{"compound": "Nb3Fe20B6", "space_group": "Fm-3m", "method": "r²SCAN", "volume [Å³ per atom]": 10.8}
{"compound": "MnAl2O4 spinel", "space_group": "No. 227", "method": "r2SCAN+U", "volume [Å³ per atom]": 9.9}
{"compound": "BaGa4Se7", "space_group": "No. 7", "experiment": "volume 26.01 Å³/atom (93 K, diffraction)", "method": "HSE", "volume [Å³ per atom]": 27.2}
{"compound": "NaCl-type RbI", "experiment": "volume 49.47 Å³/atom (diffraction)", "method": "r²SCAN", "volume [Å³ per atom]": 50.6}